Computed values

When ordered Mg<sub>0.2</sub>Zn<sub>0.8</sub>S [I-4, no. 82] is calculated with PBEsol, the volume is 19.9 Å³ per atom.
We ran HSE06@PBE on BiNaSSe [R3m, no. 160] and found that its theoretical band gap is 1.93 eV.
We ran HSE06 on the (110) surface of chalcopyrite CuGaSe2 [I-42d] (8.0 Å film) and found that its theoretical band gap is 2.00 eV. In experiments on bulk CuGaSe2 (I-42d), the band gap is 1.68 eV (bulk).
When Na2MnTa3O8 [R3m] is calculated with PBEsol, the net moment is 0.16 μB per atom.
We ran PBEsol on GeN<sub>4</sub>Si<sub>2</sub>(010) [P2<sub>1</sub>/m, no. 11] (7.4 Å film) and found that its ionization potential is 5.89 eV.
When Ag<sub>3</sub>Zn(111) [Pm-3m, no. 221] (11.5 Å film) is calculated with vdW-DF, the work function is 4.17 eV.
When Al<sub>2</sub>NP(11-20) [R3m, no. 160] (10.3 Å film) is calculated with PBE (remark: doubtful: it includes the strain energy of another functional's geometry), the surface energy is 0.33 J/m².
We ran PBE on oxygen-site fluorine in cristobalite-type germanium(IV) oxide [P4<sub>1</sub>2<sub>1</sub>2, no. 92] (1 in 16) and found that its net spin moment of the cell is 1 μB and its largest spin moment on one atom is 0.598 μB.
When CoFe(010) [P2<sub>1</sub>/m, no. 11] (9.9 Å film) is calculated with AM05 (remark: doubtful: it includes the strain energy of another functional's geometry), the surface energy is 2.88 J/m².
We ran PBE on N<sub>2</sub>TaV(100) [Imm2, no. 44] (8.6 Å film) and found that its work function is 4.27 eV.
When an isolated sheet of BiSbTe<sub>3</sub> [P2/m, no. 10] (2 layers) is calculated with PBE+D3(BJ), the mean electron mass is 0.09 electron masses.
When rock-salt lead monoselenide(110) (11.0 Å film) is calculated with r2SCAN, the electron affinity is 4.27 eV. Experiment gives PbSe (Fm-3m) an electron affinity of 4.2 eV.
We ran PBE+D3(BJ) on a sheet of TiPBr [Pmmn] (1 layer) and found that its cleavage energy is 0.35 J/m².
When Al<sub>6</sub>As<sub>2</sub>PSb<sub>3</sub> [Cm, no. 8] is calculated with PBEsol, the bulk modulus is 62 GPa.
We ran PET-OMAD-S (machine-learned potential) on Ru4IrCu3Al6 [Amm2] and found that its shear modulus (Hill average) is 82.15 GPa, its Young's modulus (Hill average) is 214.1 GPa and its Poisson's ratio (Hill average) is 0.303.
When the neutral aluminum vacancy in ordered Ga<sub>0.75</sub>Al<sub>0.25</sub>P [Pmm2, no. 25] (32-atom cell, from the pure elements) is calculated with SevenNet-0 (machine-learned potential), the defect formation energy is 3.36 eV.
When molybdenum-site rhenium (next to 5 S and 1 Se) in MoS<sub>3</sub>SeW [Cm, no. 8] (1 in 4) is calculated with r²SCAN+D3(BJ), the lattice constant a is 25.71 Å, the lattice constant b is 3.202 Å, the lattice constant c is 5.536 Å, the mean distance from the doped site to its 6 nearest neighbours is 2.414 Å and the change in volume per atom is -0.063 %.
When oxygen-site chlorine (site 2 of 2) in ordered Sn<sub>0.5</sub>Si<sub>0.5</sub>O<sub>2</sub> [C222<sub>1</sub>, no. 20] (6.25% Cl) is calculated with PBEsol, the net spin moment of the cell is 1 μB.
When Pt<sub>4</sub>SSe<sub>4</sub>Te<sub>3</sub> [Pm, no. 6] is calculated with rev-vdW-DF2, the energy of formation is -0.11 eV per atom.
When ORb(100) [Immm, no. 71] (12.5 Å film) is calculated with PBEsol, the ionization potential is 1.96 eV.
We ran PET-MAD-S 1.6+D3(BJ) (machine-learned potential) on Na3LiH4 [Pm-3m] and found that its elastic Debye temperature is 616.1 K.
We ran PBEsol on Br<sub>2</sub>Cl<sub>7</sub>FNa<sub>8</sub>Tl<sub>2</sub> [Pm, no. 6] and found that its density is 3.608 g/cm³, its mean distance to the nearest neighbour is 2.760 Å, its lattice constant a is 6.952 Å, its lattice constant b is 4.012 Å, its lattice constant c is 16.99 Å and its β of the conventional cell is 98.03 °.
When O<sub>4</sub>TiV [Cmmm, no. 65] is calculated with PET-OMat-S (machine-learned potential), the volume is 10.5 Å³ per atom.
We ran PET-OMat-S (machine-learned potential) on LaYBi2Se4 [P4/mmm] and found that its energy of formation is -0.94 eV per atom.
When the neutral sulfur vacancy (next to 4 Sc and 1 V) in S<sub>2</sub>ScSi<sub>2</sub>V [P4mm, no. 99] (24-atom cell) is calculated with PBE, the mean outward shift of the defect site's first shell of neighbours is 0.053 Å and the largest shift of a host atom is 0.123 Å.
We ran PBE on nitrogen-site silicon in AlN (aluminium nitride) (1 in 18) and found that its substitution energy is 8.15 eV.
We ran r2SCAN on EuGe2-type barium silicide(11-20) (10.1 Å film) and found that its theoretical band gap is 0.00 eV. Experimentally, bulk BaSi2 (Pnma) has a band gap of 1.24 eV (diffuse reflectance).
We ran PBEsol on tungsten-site antimony (next to 6 S) in Mo<sub>2</sub>S<sub>7</sub>TeW<sub>2</sub> [P3m1, no. 156] (1 in 6) (remark: doubtful) and found that its net spin moment of the cell is 0.113 μB and its largest spin moment on one atom is 0.048 μB.
When Ge (germanium) [P4<sub>3</sub>2<sub>1</sub>2, no. 96] is calculated with r2SCAN, the lattice constant a is 5.948 Å, the lattice constant c is 7.101 Å, the density is 5.761 g/cm³, the mean distance to the nearest neighbour is 2.484 Å and the mean distance from Ge to its 4 nearest neighbours is 2.495 Å. As measured, it has a = 5.93, c = 6.98 Å (γ, tP12, metastable, decompressed from β-Ge) and a density of 5880 kg/m³ (γ, tP12, metastable, decompressed from high pressure).
When Al<sub>2</sub>As<sub>3</sub>In(100) [I-4m2, no. 119] (6.2 Å film) is calculated with HSE06@PBE, the theoretical band gap is 0.79 eV.
We ran PBEsol on chlorine-site sulfur in LiCl (lithium chloride) [R-3m, no. 166] (under +1% of biaxial strain in the (111) plane, 3.7% S) and found that its theoretical widest gap near the Fermi level is 4.961 eV and its theoretical gap between filled and empty levels is 0.145 eV. Experiment gives undoped LiCl (NaCl structure, Fm-3m) a band gap of 9.5 eV (approximate value).
When Cd<sub>4</sub>HgSTe<sub>4</sub> [Imm2, no. 44] is calculated with PBEsol, the energy of formation is -0.34 eV per atom.